DFT results

The Ir_Ni defect in ilmenite-type nickel(II) titanate (substituted fraction x = 1/8) was studied in PBEsol, where its substitution energy E_sub equals 1.58 eV.

The neutral Va_Al defect (site 3 of 4) in In3GaAl4N8 (space group Cm) (supercell size: 32 atoms) was studied in r²SCAN, where its average outward displacement of the defect's nearest neighbors equals 0.246 Å and its maximum host-atom displacement equals 0.321 Å.

Within HSEsol, orthorhombic AIS(100) surface (3.5 Å thin film) is found to have a calculated Eg of 3.06 eV. Measurements on bulk AgInS2 (Pna21) find a band gap of 1.98 eV (300 K, polarized electroreflectance).

Within PET-OMat-S+D3(BJ) (machine-learned potential), MgZn2Cd2HgTe6 (space group Cm) is found to have a K0 of 41 GPa.

Within r²SCAN, a slab cut parallel to the (110) plane of MgSc3Ir2 (thickness: approx. 9 Å, indexing: ordered cell, substitution: Pt for outermost Ir) (remark: doubtful) is found to have a density of states within about 0.2 eV of the Fermi energy of 0.654 states/eV per atom.

Within PBEsol, the neutral Va_Al defect in AlSi2O6 (space group C222) (supercell size: 36 atoms) is found to have a density of states within about 0.4 eV of the Fermi energy of 0.735 states/eV per atom.

A neutral Fe-on-Zr antisite in ZrFe (space group Pm-3m) (32-atom cell) was studied in PBEsol+DMFT, where its maximum PM-phase persistent d-shell moment equals 2.597 Bohr magnetons and its instantaneous d-shell moment (maximum over sites) equals 2.818 Bohr magnetons.

Within M06-SX, the neutral Va_Zr defect in Ra2ZrO4 (space group I4/mmm) (supercell size: 35 atoms) is found to have a calculated widest band gap in the vicinity of the Fermi level of 2.544 eV, a calculated electronic gap between occupied and empty levels of 0.000 eV, a total spin moment per cell of 4 Bohr magnetons and a highest spin moment of any atom of 0.753 Bohr magnetons.

Within r²SCAN+rVV10, the Mn_V defect (site 2 of 2) in Ta3NbV2C6 (space group P3m1) (substituted fraction x = 1/8) (remark: doubtful: the cells may differ in a second way, such as a distortion that only some of them made, so their differences needn't come from the stated change) is found to have a density of states within about 0.4 eV of the Fermi energy of 0.375 states/eV per atom.

Within PBEsol, the neutral Si_Co defect in Co4NiSi5 (space group P4/m) (supercell size: 30 atoms) is found to have a density of states within about 0.4 eV of the Fermi energy of 0.499 states/eV per atom and a highest spin moment of any atom of 0.000 Bohr magnetons.

Within HSE12s, the (10-11) surface of Mg2Sc2Ag3 (space group R-3m) (8.1 Å film) (remark: doubtful: it includes the strain energy of another functional's geometry) is found to have a surface formation energy of 1.06 J/m^2.

Within SG4, the Pb_In defect (4-fold site) in Ni3In7 (space group Im-3m) (substituted fraction x = 1/28) is found to have a density of states within about 0.4 eV of the Fermi energy of 0.282 states/eV per atom.

Zr6GeSb2(10-10) surface (space group P-62m) (19.5 Å thin film) was studied in PBEsol, where its surface formation energy equals 1.67 J/m^2.

ScMnF5 (space group C2/c) was studied in r²SCAN, where its highest spin moment of any atom equals 4.341 Bohr magnetons.

The Pb_Al defect in NiCuZnAl (space group P4mm) (substituted fraction x = 1/8) was studied in MS1, where its density of states within about 0.4 eV of the Fermi energy equals 0.344 states/eV per atom.

NaHg5S6 (space group P1) (close pair) was studied in r²SCAN+SOC (remark: doubtful: it includes the strain energy of another functional's geometry), where its pair interaction energy (negative = attractive) equals -0.258 eV.